DFT results

At the r2SCAN meta-GGA level, Fe5CoP2 [C2] shows a formation enthalpy of -0.27 eV atom⁻¹.

According to DFT (PBE), CaCd2 [Fd-3m] has a net spin moment of 0.00 μ_B/atom.

When Mn5O8 (C2/m) is measured, the volume is 10.42 Å³/atom (diffraction). According to r2SCAN meta-GGA, Mn5O8 [R-3m] has an average volume per atom of 11.2 A^3/atom.

According to DFT (HSE06), rock-salt CoO [Fm-3m] (start: HSE06) has a HSE06 generalized Kohn–Sham gap underlying the G₀W₀ calculation of 3.49 eV.

At the r2SCANh level, CaSiP2 [I-42d] shows a calculated bandgap energy of 2.16 eV.

At the r2SCAN meta-GGA level, Li2Sr2BN3 [P-6m2] shows an average volume per atom of 16.7 A^3/atom.

At the r2SCAN+rVV10 level, Hf2NbO6Br [Cmcm] shows an average volume per atom of 15.4 A^3/atom.

At the DD-r2SCANH with spin-orbit coupling level, Sr3TeS2 [C2/m] shows a calculated bandgap energy of 3.35 eV.

At the r2SCAN meta-GGA level, MnTeO3 [Pnma] shows an average volume per atom of 12.9 A^3/atom.

In experiments on Mn2GeO4 (Pbam), the density is 5.68 g/cm³ (δ, Sr2PbO4 type, X-ray density). At the r2SCAN+U level, Mn2GeO4 [Pbam] shows a density of 5.66 g/cm^3 and an energy relative to competing phases of 17 meV per atom.

At the HSE06 hybrid DFT level, shandite Rh3Sn2S2 shows a calculated bandgap energy of 0.00 eV.

According to r2SCAN+rVV10, MnO(SO4) [C2/c] has a net spin moment of 0.00 μ_B/atom.

In the lab, MgCO3 (magnesite, R-3c) shows a density of 3 g/cm³. At the HSE06 hybrid DFT level, MgCO3 [R32] shows a calculated direct gap Eg^dir of 7.27 eV and a density of 2.88 g/cm^3.

At the r2SCAN meta-GGA level, Nb2V4ZnAl [R-3m] shows a formation enthalpy of -0.17 eV atom⁻¹.

At the r2SCAN+rVV10 level, V2CAs2 [R-3m] shows an average volume per atom of 14.8 A^3/atom.

According to r2SCAN+rVV10, NaAuTe4 [P2_1/c] has a calculated bandgap energy of 0.13 eV.